Computed values

V2AlC MAX phase (P63/mmc) | AM05 | electronic DOS in a window of about ±0.2 eV centered on the Fermi energy: 0.553 states/eV per atom
hexagonal GaMn3 | r2SCAN meta-GGA | electronic DOS in a window of about ±0.2 eV centered on the Fermi energy: 0.866 states/eV per atom | spin polarization around the Fermi energy: -50.03 % | Voigt–Reuss–Hill shear modulus: 61.93 GPa | E_VRH: 133.8 GPa | stiffness matrix element C11: 125.7 GPa | stiffness matrix element C12: 12.60 GPa
BaCo2Ge (P63/mmc), at 3 GPa | r2SCAN meta-GGA | electronic DOS in a window of about ±0.2 eV centered on the Fermi energy: 0.323 states/eV per atom | spin polarization around the Fermi energy: -17.17 % | largest on-site spin moment: 1.736 μ_B
Zr4B2SbS (#187) | HSE06 hybrid DFT | electronic DOS in a window of about ±0.2 eV centered on the Fermi energy: 0.316 states/eV per atom
ZnFe2Si (#123) | TPSS | electronic DOS in a window of about ±0.2 eV centered on the Fermi energy: 0.852 states/eV per atom | mean carrier speed at the Fermi energy: 2.867 10⁵ m/s | spin polarization around the Fermi energy: -70.32 % | largest on-site spin moment: 0.773 μ_B
Co2Y2LaB2C3 (#139) | r2SCAN meta-GGA | electronic DOS in a window of about ±0.2 eV centered on the Fermi energy: 0.530 states/eV per atom | spin polarization around the Fermi energy: -46.74 % | largest on-site spin moment: 0.869 μ_B
InRuGa (Cmcm) | r2SCAN meta-GGA (remark: doubtful: the average over energy may be far from the value at the Fermi level itself, and can even change the other way) | electronic DOS in a window of about ±0.2 eV centered on the Fermi energy: 0.318 states/eV per atom
LiTiPb2O6 (I4/m) | rMS-RPBEl | electronic DOS in a window of about ±0.2 eV centered on the Fermi energy: 0.299 states/eV per atom
Fe2AlS2 (I4/mmm), on the lattice of Fe2TlS2 | r2SCAN meta-GGA | electronic DOS in a window of about ±0.2 eV centered on the Fermi energy: 0.349 states/eV per atom
ZnSn2BeTe4 (#12) | r2SCAN meta-GGA | electronic DOS in a window of about ±0.2 eV centered on the Fermi energy: 0.255 states/eV per atom
Ga2Zn2MgSr (#164) | OFR2 | electronic DOS in a window of about ±0.2 eV centered on the Fermi energy: 0.368 states/eV per atom
NiTi3Ge2Si2 (#25) | rev-vdW-DF2 | electronic DOS in a window of about ±0.2 eV centered on the Fermi energy: 0.549 states/eV per atom
InSe (#221), in the InTe lattice | r2SCAN meta-GGA | electronic DOS in a window of about ±0.2 eV centered on the Fermi energy: 0.595 states/eV per atom | mean carrier speed at the Fermi energy: 5.776 10⁵ m/s
ZnAuPtPd2 (#63) | TASK | electronic DOS in a window of about ±0.2 eV centered on the Fermi energy: 0.511 states/eV per atom
In5SiS4 (I4/m), on the lattice of Sc5SiS4 | HSE06 hybrid DFT | electronic DOS in a window of about ±0.2 eV centered on the Fermi energy: 0.190 states/eV per atom
Ni4Co3 (#139), uniaxial [001] strain of +2.4%, laterally clamped | DFT (PBEsol) | electronic DOS in a window of about ±0.2 eV centered on the Fermi energy: 1.118 states/eV per atom | spin polarization around the Fermi energy: -72.01 % | largest on-site spin moment: 1.686 μ_B | strain energy per atom: 5.695 meV/atom | uniaxial normal stress (compression negative): 7.521 GPa
Al4AgCoRh2 (#166) | DFT (PBEsol) | electronic DOS in a window of about ±0.2 eV centered on the Fermi energy: 0.525 states/eV per atom | stiffness matrix element C11: 276.8 GPa | stiffness matrix element C12: 149.7 GPa | stiffness matrix element C13: 113.3 GPa | stiffness matrix element C33: 272.0 GPa | stiffness matrix element C44: 30.60 GPa
Al2PtTa4Nb (#6) | mBEEF (remark: doubtful) | electronic DOS in a window of about ±0.2 eV centered on the Fermi energy: 0.557 states/eV per atom
In4S3Se2Te (#8) | MVS | electronic DOS in a window of about ±0.2 eV centered on the Fermi energy: 0.095 states/eV per atom
Ni3Co4Pt (#25), ε_biax = +1% in the (010) plane | HSE06 hybrid DFT (remark: doubtful: the cells may be in different spin or electronic states, so their differences needn't come from the stated change) | electronic DOS in a window of about ±0.2 eV centered on the Fermi energy: 0.393 states/eV per atom | spin polarization around the Fermi energy: -44.20 % | largest on-site spin moment: 2.180 μ_B
TlMoO4 (#65) | MS2 | electronic DOS in a window of about ±0.2 eV centered on the Fermi energy: 0.058 states/eV per atom | spin polarization around the Fermi energy: 90.03 % | largest on-site spin moment: 0.878 μ_B
NbSnPtS6 (P3m1), +3.38% shear strain between [1-100] and [11-20] | DFT-LDA | electronic DOS in a window of about ±0.2 eV centered on the Fermi energy: 0.269 states/eV per atom
InYI (#164) | r²SCAN+D3(BJ) | electronic DOS in a window of about ±0.2 eV centered on the Fermi energy: 0.111 states/eV per atom
Cr4Ga (I4/m) | DFT-LDA | electronic DOS in a window of about ±0.2 eV centered on the Fermi energy: 0.715 states/eV per atom
NiCo (#221) | PBEsol+SOC | electronic DOS in a window of about ±0.2 eV centered on the Fermi energy: 1.792 states/eV per atom | largest on-site spin moment: 1.701 μ_B | maximum on-site orbital magnetic moment (absolute value): 0.107 μ_B; vs observed: NiCo (alloy, Fm-3m): ordered moment = 1.8 μB (for Co, neutron diffuse scattering)
RhTa5 (#65), under uniaxial strain of +1% in the [100] direction | BEEF-vdW | electronic DOS in a window of about ±0.2 eV centered on the Fermi energy: 0.767 states/eV per atom | strain energy per atom: 0.714 meV/atom | uniaxial normal stress (compression negative): 1.453 GPa
WNb2Ge2Si4 (C2/m) | DFT-LDA | electronic DOS in a window of about ±0.2 eV centered on the Fermi energy: 0.276 states/eV per atom
InAgGd (#189) | rMS-RPBEl | electronic DOS in a window of about ±0.2 eV centered on the Fermi energy: 0.500 states/eV per atom | spin polarization around the Fermi energy: -12.64 % | largest on-site spin moment: 6.908 μ_B
PbPd2 (#194), ε_biax = -1% in the (0001) plane | DFT (PBEsol) (remark: doubtful: the average over energy may be far from the value at the Fermi level itself, and can even change the other way) | electronic DOS in a window of about ±0.2 eV centered on the Fermi energy: 0.484 states/eV per atom
MoSi2-type AlCr2, under uniaxial strain of +1% in the [100] direction | r²SCAN+rVV10 | electronic DOS in a window of about ±0.2 eV centered on the Fermi energy: 0.785 states/eV per atom | mean carrier speed at the Fermi energy: 2.987 10⁵ m/s | strain energy per atom: 1.212 meV/atom | uniaxial normal stress (compression negative): 3.052 GPa
Al2PtIrMg4 (#187), ε_biax = -1% in the (0001) plane | r²SCAN+rVV10 | electronic DOS in a window of about ±0.2 eV centered on the Fermi energy: 0.384 states/eV per atom
GaZnNiRh (#216) | r2SCAN meta-GGA | electronic DOS in a window of about ±0.2 eV centered on the Fermi energy: 0.488 states/eV per atom | mean carrier speed at the Fermi energy: 4.652 10⁵ m/s